Simulation summary

beta-tin in I41/amd, (110) surface plane, film 4.1 angstroms in thickness | PBEsol | work function 4.51 eV; vs observed: Sn (I41/amd): work function = 4.42 eV